Be3N2 (beryllium nitride) (Ia-3)
functional: harmonic phonons in HSE06 (as a correction to r2SCAN's)
lowest HSE06 optical phonon frequency at Γ (negative if imaginary): 398 cm⁻¹
HSE06 hybrid-functional frequency of the top Gamma-point mode excluding the LO shift: 1015 cm⁻¹
lowest HSE06 phonon frequency among modes that double the primitive cell (negative if imaginary): 230 cm⁻¹
HSE06 imaginary soft-mode frequency (most negative value, 0 if none): 0 cm⁻¹
HSE06 maximum phonon frequency ω_max: 1081 cm⁻¹
HSE06 mean phonon frequency ⟨ω⟩: 642 cm⁻¹

OsPtP4 (P21), element: Pt
functional: harmonic phonons in HSE06 (as a correction to r2SCAN's)
lowest HSE06 optical phonon frequency at Γ (negative if imaginary): 127 cm⁻¹
HSE06 hybrid-functional frequency of the top Gamma-point mode excluding the LO shift: 538 cm⁻¹
minimum phonon frequency over cell-doubling q-points from HSE06 (negative values denote imaginary frequencies): 85 cm⁻¹
HSE06 imaginary soft-mode frequency (most negative value, 0 if none): 0 cm⁻¹
HSE06 maximum phonon frequency ω_max: 538 cm⁻¹
HSE06 mean phonon frequency ⟨ω⟩: 308 cm⁻¹

Ba4SrFeOs2O12 (P4), element: Sr
functional: HSE06, harmonic
lowest HSE06 optical phonon frequency at Γ (negative if imaginary): 46 cm⁻¹
HSE06 hybrid-functional frequency of the top Gamma-point mode excluding the LO shift: 851 cm⁻¹
minimum phonon frequency over cell-doubling q-points from HSE06 (negative values denote imaginary frequencies): 40 cm⁻¹
HSE06 imaginary soft-mode frequency (most negative value, 0 if none): 0 cm⁻¹
HSE06 maximum phonon frequency ω_max: 854 cm⁻¹
HSE06 mean phonon frequency ⟨ω⟩: 289 cm⁻¹

CsCuS2 (Cmcm), element: Cu
functional: harmonic phonons in HSE06 (as a correction to r2SCAN's)
lowest HSE06 optical phonon frequency at Γ (negative if imaginary): 6 cm⁻¹
HSE06 hybrid-functional frequency of the top Gamma-point mode excluding the LO shift: 407 cm⁻¹
minimum phonon frequency over cell-doubling q-points from HSE06 (negative values denote imaginary frequencies): -12 cm⁻¹
HSE06 imaginary soft-mode frequency (most negative value, 0 if none): -12 cm⁻¹
HSE06 maximum phonon frequency ω_max: 414 cm⁻¹

β-magnesium hydride (Pa-3)
functional: harmonic phonons in HSE06 (as a correction to r2SCAN's)
lowest HSE06 optical phonon frequency at Γ (negative if imaginary): 150 cm⁻¹
HSE06 hybrid-functional frequency of the top Gamma-point mode excluding the LO shift: 1333 cm⁻¹
lowest HSE06 phonon frequency among modes that double the primitive cell (negative if imaginary): 124 cm⁻¹
HSE06 imaginary soft-mode frequency (most negative value, 0 if none): 0 cm⁻¹
HSE06 maximum phonon frequency ω_max: 1358 cm⁻¹
HSE06 mean phonon frequency ⟨ω⟩: 740 cm⁻¹

GeO2 (I41/amd), element: Ge
functional: harmonic phonons in HSE06 (as a correction to r2SCAN's)
lowest HSE06 optical phonon frequency at Γ (negative if imaginary): 203 cm⁻¹
HSE06 hybrid-functional frequency of the top Gamma-point mode excluding the LO shift: 837 cm⁻¹
minimum phonon frequency over cell-doubling q-points from HSE06 (negative values denote imaginary frequencies): 100 cm⁻¹
HSE06 imaginary soft-mode frequency (most negative value, 0 if none): 0 cm⁻¹
HSE06 maximum phonon frequency ω_max: 853 cm⁻¹
HSE06 mean phonon frequency ⟨ω⟩: 449 cm⁻¹
expt.: GeO2 (rutile-type, P42/mnm): highest zone-centre phonon 873 cm⁻¹ (300 K, micro-Raman spectroscopy)

Sr5Nb4O15 (P321), element: O
functional: harmonic phonons in HSE06 (as a correction to r2SCAN's)
lowest HSE06 optical phonon frequency at Γ (negative if imaginary): 57 cm⁻¹
HSE06 hybrid-functional frequency of the top Gamma-point mode excluding the LO shift: 874 cm⁻¹
minimum phonon frequency over cell-doubling q-points from HSE06 (negative values denote imaginary frequencies): 8 cm⁻¹
HSE06 imaginary soft-mode frequency (most negative value, 0 if none): 0 cm⁻¹
HSE06 maximum phonon frequency ω_max: 875 cm⁻¹
HSE06 mean phonon frequency ⟨ω⟩: 324 cm⁻¹

Li2O (lithium oxide) (P42/mnm), element: O
functional: harmonic phonons in HSE06 (as a correction to r2SCAN's)
lowest HSE06 optical phonon frequency at Γ (negative if imaginary): 166 cm⁻¹
HSE06 hybrid-functional frequency of the top Gamma-point mode excluding the LO shift: 711 cm⁻¹
minimum phonon frequency over cell-doubling q-points from HSE06 (negative values denote imaginary frequencies): 100 cm⁻¹
HSE06 imaginary soft-mode frequency (most negative value, 0 if none): 0 cm⁻¹
HSE06 maximum phonon frequency ω_max: 779 cm⁻¹
HSE06 mean phonon frequency ⟨ω⟩: 430 cm⁻¹
expt.: Li2O (antifluorite, Fm-3m): highest zone-centre phonon 520 cm⁻¹ (powder, Raman spectroscopy)